| Formula | Space group | Method | Remark | V/N [Å³ per atom] | expt. |
|---|---|---|---|---|---|
| Ag2SnSTeSe | Cc | HISS | - | 28 | - |
| ordered WGe0.25Si1.75 | Pmm2, No. 25 | BEEF-vdW | - | 14 | - |
| Al3Pd2Fe | P-3m1, No. 164 | DFT-HSE06 | not the ground state; doubtful | 14 | - |
| Sc3RhAl3Si2 | P-62m | MACE-MPA-0 (machine-learned potential) | - | 17 | - |
| Na2TeO4 | I-42m, No. 121 | SevenNet-0+D3(BJ) (machine-learned potential) | - | 19 | Na2TeO4 (Pbcn): volume = 13.22 Å³/atom (diffraction) |
| MgNaKTe2 | I-4m2, No. 119 | DFT (LDA) | - | 31 | - |
| Hf5ZrAs8 | I-4 | r²SCAN+SOC | - | 19 | - |
| Ta3OsRu2Fe3Zn3 | Imm2 | DFT-PBEsol | - | 14 | - |